DFT results

When LuSbO4 (space group #88) is calculated with DFT (PBEsol), the formation energy is -2.37 eV atom⁻¹.

When Zr4Fe7Ge6 (space group Im-3m) is calculated with PBEsol+DMFT, the largest persistent d-electron local moment in the paramagnet is 1.064 μB, the largest instantaneous d-electron local moment is 2.022 μB and the m*/m_band is 2.363.

When Mo3SnSSe7 (space group #6) (on the lattice of VMo3SSe7) is calculated with rev-vdW-DF2, the calculated electronic band gap is 0.00 eV.

In the lab, unstrained GaCd2AgSe4 (Pmn21) shows a band gap of 1.7 eV (293 K, optical absorption edge). We ran r²SCANh on GaCd2AgSe4 (space group #8) (-1% biaxial strain in the (010) plane) and found that its calculated electronic band gap is 0.66 eV.